Simulation summary

At the HSE06@PBE level, paraelectric LiNbO3 [R-3c] (at 8 GPa) shows a theoretical smallest valence-to-conduction band gap at the same k-point of 4.716 eV. As measured, LiNbO3 (R3c) at ambient pressure has a smallest direct gap of 4.12 eV (optical absorption).

According to DFT (PBEsol), Al4Au3Ag3La2 [Amm2] has a density of states N(E) averaged over approximately E_F ± 0.4 eV of 0.438 states/eV per atom.

At the WC level, ThGeSe [I4/mmm] (+2.4% uniaxial strain along [100]) (remark: doubtful) shows a density of states N(E) averaged over approximately E_F ± 0.2 eV of 0.186 states/eV per atom.

At the PET-OMat-S (machine-learned potential) level, V2Te3 [R-3] (biaxial ε_∥ = -2%, (0001) plane) shows a strain energy of 4.300 meV per atom and an average in-plane stress (tensile positive) of -1.333 GPa.

At the DFT-LDA level, wurtzite ZnS (uniaxial strain ε = +3% along [1-100]) shows an atomic volume of 18.8 A^3/atom. When unstrained ZnS (P63mc) is measured, the volume is 19.81 Å³/atom (diffraction).

At the SevenNet-l3i5 (machine-learned potential) level, SnLa2PbO6 [R3] shows a heat of formation of -2.40 eV/atom.

According to WC, AuPd2Ge [Fm-3m] has a theoretical bandgap of 0.00 eV.

According to PET-OMat-S (machine-learned potential), Co3NiSi8 [Cmmm] has an atomic volume of 12.8 A^3/atom.